Compound, Symmetry, System, Method, Remark, Result, expt.
Sn₂RbNaI₆, P4/mmm, -, DFT (PBE), -, conduction-band effective mass 0.09 m_0, -
zircon-type scandium orthophosphate, I4₁/amd, under biaxial strain of +0.5% in the (001) plane, rSCAN, doubtful, hole effective mass (harmonic mean over directions) 2.522 m_0, -
ordered GeS₀.₂₅Se₀.₇₅, Pm, uniaxial strain ∥ [100]: +1.2%, rVV10, without LO-TO splitting, highest optical phonon frequency at Γ 272 cm^-1, -
ordered In₂S₁.₅Te₁.₅, Cm, -, HSE06@PBE, "doubtful: the step to a band edge, which was taken from another method's bands, may not hold here", calculated direct band gap 0.577 eV, -
bismuth oxyselenide, I4/mmm, uniaxial strain ∥ [001]: -1.5%, DFT (PBEsol), -, atomic volume 19 Å³ per atom, unstrained Bi2O2Se (I4/mmm): volume 18.49 Å³/atom (diffraction)
GeSn₂C₃, P3m1, -, DFT (LDA), doubtful: it includes the strain energy of another functional's geometry, formation energy per atom 1.1 eV/atom, -
PbSi7C8, P3m1, +1.5% uniaxial strain along [0001], DFT (LDA), -, a 3.130 Å; c-axis lattice parameter 21.00 Å; density 4.659 g/cm³; mean NN distance 1.905 Å; shortest Si–neighbor distance in the first coordination shell 1.836 Å; distance from silicon to the furthest atom in its first coordination sphere 1.916 Å, -
Ga₂In₂S₃Te, -, freestanding sheet, DFT (PBE), -, calculated band gap E_g 1.1 eV, -
Li₈GeO₆, P6₃cm, uniaxial strain ∥ [11̄00]: +1.5%, DFT (r2SCAN), -, atomic volume 9 Å³ per atom, unstrained Li8GeO6 (P63cm): volume 9.37 Å³/atom (diffraction)
2H-WSe2, P63/mmc, "+1.5% biaxial strain in the (0001) plane, other dimensions held", DFT (PBE), -, hole effective mass (harmonic mean over directions) 0.841 m_0, "WSe2 (1H monolayer, P63/mmc): hole mass 0.4 m_e (monolayer, doped, scanning SET compressibility)"
ordered Hf₀.₅Ti₀.₅C, P4/mmm, -, DFT (PBEsol), -, atomic volume 11 Å³ per atom, -
BaSrZrPbO6, F-43m, -, SCAN, doubtful: it includes the strain energy of another functional's geometry, formation energy per atom -2.8 eV/atom, -
CdAu₃, Pm3̄m, -, optB88-vdW, -, electronic density of states near the Fermi level (within about 0.2 eV) 0.307 states/eV per atom, -
ordered Cs₀.₅Rb₀.₅F, P4/mmm, -, DFT (PBE), doubtful, hole effective mass (harmonic mean over directions) 1.793 m_0, -
ZnSn₄S₅, I4/mmm, -, PET-OMAD-S (machine-learned potential), -, formation energy per atom -0.5 eV/atom, -
ordered Sn₀.₅Si₀.₅O₂, P2₁/c, at p = 8 GPa, PET-MAD-S 1.6 (machine-learned potential), -, atomic volume 9 Å³ per atom, -